First-principles data

| crystal | space group | system | functional | remark | volume [Å^3/atom] | lab value |
|---|---|---|---|---|---|---|
| Cu2CdSiSSe3 | Cm | - | DFT (r2SCAN) | - | 21.5 | - |
| Sr3SnSe | Pm-3m | - | B1WC | - | 37.7 | - |
| KYIn$_{2}$Cl$_{6}$ | R3 | R3 chemical order, 70% hetero-pairs | DFT (r2SCAN) | - | 32.1 | - |
| C$_{28}$H$_{26}$N$_{4}$S$_{4}$ | P$\bar{1}$ | - | rVV10 | doubtful: the cell isn't fully relaxed | 10.1 | volume 10.55 Å³/atom (133 K, diffraction) |
| ordered MgS$_{0.4}$Se$_{0.2}$Te$_{0.4}$ | C2/m | - | MACE-MPA-0 (machine-learned potential) | - | 22.1 | - |
| CH$_{2}$As$_{4}$ | P1 | - | r²SCAN+D3(BJ) | - | 19.0 | - |
| Rb$_{4}$OsO$_{4}$ | C2/m | - | MACE-MPA-0+D3(BJ) (machine-learned potential) | - | 21.6 | - |
| Ni$_{2}$AuZn | P4/mmm | at p = 5 GPa | DFT (LDA) | - | 12.0 | - |